formula	symmetry	system	method	result	experimental value
ZnSiAs2	R3m	Ga substitutional on Zn (Ga_Zn), with 7.69% gallium	PBE	DOS within ~0.4 eV of E_F 0.165 states/eV per atom	-
CdO	F-43m	-	PBE+D3(BJ)	average volume per atom 16.7 Å^3/atom	CdO (Fm-3m): volume 12.94 Å³/atom (diffraction)
TaNbRu2	P4/mmm	(110) surface, 4.3 Å film	PBEsol	electron work function 4.44 eV	-
HfGeO4	Cmmm	-	SCAN	electron band mass 0.33 m0	-